Simulation summary

With r2SCAN+D4, we obtain for wurtzite InP (+2% uniaxial strain along [0001]) (remark: doubtful) a static dielectric constant ε$_0$ of 12. Experimentally, unstrained InP (zincblende, F-43m) has a static permittivity of 12.6 (298 K).
Calculations on Na$_4$B$_2$O$_5$ (C2/c, monoclinic) (+1% biaxial strain in the (100) plane) with DFT-PBE yield a static dielectric constant ε$_0$ of 7.
Calculations on CdBaPF (P4/nmm, tetragonal) with DFT-PBEsol (remark: doubtful) yield a static dielectric constant ε$_0$ of 18.
With DFT-r2SCAN, we obtain for zinc-blende SiGe a static dielectric constant ε$_0$ of 13.
Calculations on marcasite-type OsP$_2$ (Pnnm, orthorhombic) with DFT-PBEsol (remark: doubtful) yield a static dielectric constant ε$_0$ of 30.
With DFT-r2SCAN, we obtain for ZnMgO$_2$ (R$\bar{3}$m, rhombohedral) a static dielectric constant ε$_0$ of 16.
With DFT-PBEsol, we obtain for t-HfO$_2$ (-3% biaxial strain in the (001) plane) (remark: doubtful) a static dielectric constant ε$_0$ of 33. In the lab, unstrained HfO2 (phase not stated) shows a static permittivity of 25 (bulk value).
Calculations on BaSiO$_3$ (Amm2, orthorhombic) with DFT-PBEsol yield a static dielectric constant ε$_0$ of 12. Experiment gives BaSiO3 (P212121) a static permittivity of 11.1 (polycrystal, 92.4% dense, Hakki-Coleman resonator).